{"compound": "β-MoO3", "space_group": "P21/c", "method": "DFT (r2SCAN)", "band-gap shift per unit pressure [meV/GPa]": 123, "calculated band-gap deformation potential dE_g/d ln V [eV]": -3.11, "calculated rate of change of the minimum vertical gap with the natural logarithm of volume [eV]": -3.11, "bulk modulus (K) [GPa]": 25.2}
{"compound": "trigonal In₂Se₃", "space_group": "P3̄m1, #164", "experiment": "In2Se3 (beta' (monoclinic, layered), C2/m): bulk modulus 41.7 GPa (powder, synchrotron XRD in diamond anvil cell)", "method": "r2SCAN+rVV10", "band-gap shift per unit pressure [meV/GPa]": -164, "calculated band-gap deformation potential dE_g/d ln V [eV]": 4.92, "calculated rate of change of the minimum vertical gap with the natural logarithm of volume [eV]": 0.73, "bulk modulus (K) [GPa]": 29.9}
{"compound": "monoclinic Ba₃SnP₃", "space_group": "P2₁/c, #14", "method": "r2SCAN+rVV10", "band-gap shift per unit pressure [meV/GPa]": -15.6, "calculated band-gap deformation potential dE_g/d ln V [eV]": 0.65, "calculated rate of change of the minimum vertical gap with the natural logarithm of volume [eV]": 0.46, "bulk modulus (K) [GPa]": 41.3}
{"compound": "orthorhombic CdSnAsP", "space_group": "I2₁2₁2₁, #24", "method": "r2SCAN+rVV10", "band-gap shift per unit pressure [meV/GPa]": 73.6, "calculated band-gap deformation potential dE_g/d ln V [eV]": -4.59, "calculated rate of change of the minimum vertical gap with the natural logarithm of volume [eV]": -4.59, "bulk modulus (K) [GPa]": 62.4}
{"compound": "α-ZnP2O6", "space_group": "C2/c", "method": "DFT (r2SCAN)", "band-gap shift per unit pressure [meV/GPa]": 53.1, "calculated band-gap deformation potential dE_g/d ln V [eV]": -4.46, "calculated rate of change of the minimum vertical gap with the natural logarithm of volume [eV]": -3.91, "bulk modulus (K) [GPa]": 84.0}
{"compound": "triclinic Sm₂(SeO₃)₃", "space_group": "P1̄, #2", "method": "DFT (r2SCAN)", "remark": "4f levels left out", "band-gap shift per unit pressure [meV/GPa]": -30.4, "calculated band-gap deformation potential dE_g/d ln V [eV]": 1.15, "calculated rate of change of the minimum vertical gap with the natural logarithm of volume [eV]": 0.86, "bulk modulus (K) [GPa]": 37.7}
{"compound": "monoclinic Sr₃In₂P₄", "space_group": "C2/c, #15", "method": "r2SCAN+rVV10", "band-gap shift per unit pressure [meV/GPa]": -11.9, "calculated band-gap deformation potential dE_g/d ln V [eV]": 0.60, "bulk modulus (K) [GPa]": 50.2}
{"compound": "orthorhombic Ca₂Sn", "method": "DFT (r2SCAN)", "band-gap shift per unit pressure [meV/GPa]": -141, "calculated band-gap deformation potential dE_g/d ln V [eV]": 4.29, "calculated rate of change of the minimum vertical gap with the natural logarithm of volume [eV]": 4.29, "bulk modulus (K) [GPa]": 30.4}